| Crystal | Space group | System | measured | Method | Mean atomic volume [Å³ per atom] |
|---|---|---|---|---|---|
| C | Fd-3m | at 20 GPa | C (Fd-3m) at ambient pressure: volume 5.67 Å³/atom (293 K, diffraction) | non-SCC DFTB (tight binding) | 5.5 |